Calculated properties

compound & space group & case & method & remark & result & experiment \\
\hline
Ag$_{2}$SnSiTe$_{4}$ & Fmm2 & aluminum incorporated on the tin sublattice (AlSn), substituted fraction x = 1/4 & LDA & doubtful: it includes the strain energy of another functional's geometry & substitutional energy -0.1 eV & - \\
ScHfCuGa & F-43m & (110) surface, 6.9 Å film & HSE06 & - & net magnetization 0.2 μ_B/atom & - \\
Mg$_{3}$Ir$_{2}$PdIn$_{3}$ & P-62m & - & r2SCAN+SOC & - & near-Fermi-level density of states (DOS, window half-width ≈ 0.2 eV) 0.372 states/eV per atom & - \\
Y4Ir2Pd & R-3m & Zr substituting for Y (7-fold site), 1 in 16 & r²SCAN & - & near-Fermi-level density of states (DOS, window half-width ≈ 0.4 eV) 0.506 states/eV per atom & - \\
C14 Laves phase ScRe$_{2}$ & - & - & MACE-MPA-0 (machine-learned potential) & - & formation energy per atom -0.3 eV per atom & - \\
gamma′-Ni$_{3}$Al & Pm-3m & - & PBEsol & - & near-Fermi-level density of states (DOS, window half-width ≈ 0.4 eV) 0.965 states/eV per atom; spin polarisation in the vicinity of the Fermi level -23.80 %; highest spin moment of any atom 0.240 μ_B & ordered moment = 0.075 μB (cubic Cu3Au type (L1_2), for Ni, magnetisation) \\
HfCoNiSi3 & R3m & Au substituting for Ni, 1 in 4 & OFR2 & - & near-Fermi-level density of states (DOS, window half-width ≈ 0.4 eV) 0.396 states/eV per atom & - \\
ordered Ag$_{2}$Te$_{0.5}$Se$_{2.5}$ & I4/m & - & PET-OMat-S (machine-learned potential) & - & formation energy per atom 0.0 eV per atom & - \\
SrMnIrP$_{2}$ & I-4m2 & - & PBEsol & - & bulk modulus K 95 GPa & - \\
HfZn8 & I4/mmm & - & r2SCAN+SOC & - & atomic volume 15 Å^3/atom & - \\
MgZn4 & C2/m & neutral Zn-on-Mg antisite, 30-atom cell & N12 & - & near-Fermi-level density of states (DOS, window half-width ≈ 0.4 eV) 0.307 states/eV per atom & - \\
Tl$_{3}$TiOF$_{5}$ & P1 & - & r²SCAN & - & calculated maximum gap around the Fermi energy 3.766 eV; calculated energy of the lowest unoccupied state relative to the highest occupied state 3.766 eV & - \\
Ta$_{9}$Pd$_{25}$Si$_{2}$ & Cm & dopants close together & MS-B86bl & - & near-Fermi-level density of states (DOS, window half-width ≈ 0.4 eV) 0.466 states/eV per atom & - \\
MgCdZnTe$_{3}$ & Imm2 & - & HSE06 & - & atomic volume 33 Å^3/atom & - \\
ordered Cd$_{0.5}$Zn$_{0.5}$S (110) & Pmn2$_{1}$ & slab thickness = 13.7 Å & PBEsol & - & E$_{vac}$ − E$_{VBM}$ 5.9 eV & - \\
Ga$_{6}$Al$_{2}$N$_{5}$P$_{3}$ & Cm & neutral copper interstitial (Cu$_{i}$), supercell of 32 atoms & BEEF-vdW & - & near-Fermi-level density of states (DOS, window half-width ≈ 0.4 eV) 0.085 states/eV per atom & - \\
Bi2Se3O10 & C2/c & Zn substituting for Se (4-fold site), 1 in 6 & DD-r2SCANH & - & calculated maximum gap around the Fermi energy 3.052 eV; calculated energy of the lowest unoccupied state relative to the highest occupied state 1.606 eV & - \\
ordered Hg$_{0.75}$Cd$_{0.25}$Te & Pc & - & PET-MAD-S 1.6+D3(BJ) (machine-learned potential) & - & formation energy per atom -0.3 eV per atom & - \\
HfTiInAl & I4/mmm & - & vdW-DF2 & - & calculated bandgap energy 0.0 eV & - \\
In$_{4}$N$_{2}$PSb & Amm2 & - & r2SCAN+SOC & - & near-Fermi-level density of states (DOS, window half-width ≈ 0.4 eV) 0.159 states/eV per atom & - \\
PdCu3 & I4/mmm & (100) surface, 5.5 Å film & r²SCAN & doubtful: the k-mesh, or the interpolation on it, may be too coarse & WF 4.6 eV & - \\
Sn$_{2}$Se$_{3}$ (010) & Pnma & slab thickness = 8.0 Å & HSE03 & doubtful: the cells may differ in a second way, such as a distortion that only some of them made, so their differences needn't come from the stated change & CBM depth below vacuum 3.7 eV & - \\
Mg$_{5}$ZnO$_{6}$ (110) & P-4m2 & slab thickness = 11.9 Å & LDA & - & E$_{vac}$ − E$_{VBM}$ 5.2 eV & - \\
Cs$_{3}$Cl$_{2}$Br (11-20) & P-3m1 & slab thickness = 12.4 Å & PBEsol+D3(BJ) & - & calculated bandgap energy 4.3 eV & - \\